Calculated properties

Within PBEsol, trigonal GeTaCSn in P3m1 is found to have a DOS within ~0.2 eV of EF of 0.663 states/eV per atom. Within r2SCAN+rVV10, tetragonal ZrPbO3 in P4mm is found to have a computed electronic band gap of 2.6 eV. Within PBEsol, tetragonal V2LaPbO5 in P4/mmm is found to have a mass per unit volume of 7.821 g cm⁻³, an avg. NN distance rNN of 2.096 Å, a cell parameter a of 3.854 Å, a unit cell dimension c of 7.546 Å and a La-site bond length averaged over the 8 nearest neighbours of 2.544 Å. Experiment gives PtCo (P4/mmm) a volume of 13.34 Å³/atom (diffraction). Within EAM (force field), L11 PtCo in R-3m is found to have an atomic volume of 13 Å³/atom. trigonal ordered Sn0.125Si0.875C in P3m1 was studied in PET-OMat-S (machine-learned potential), where its atomic volume equals 11 Å³/atom. NiAs-type NiTe in P63/mmc was studied in r²SCAN, where its DOS within ~0.2 eV of EF equals 0.608 states/eV per atom and its Fermi velocity averaged over the Fermi surface equals 4.896 10⁵ m/s. Within r²SCAN, monoclinic Cr3NbTa4C4 in Pm (on the lattice of Ta4NbMo3C4) is found to have an avg. NN distance rNN of 2.097 Å and a Cr-site bond length averaged over the 3 nearest neighbours of 2.059 Å. Within r²SCAN, hexagonal ordered ScGa0.5Al0.5O3 in P-6m2 is found to have a hole eff. mass (directional harmonic avg.) of 1.148 m_0.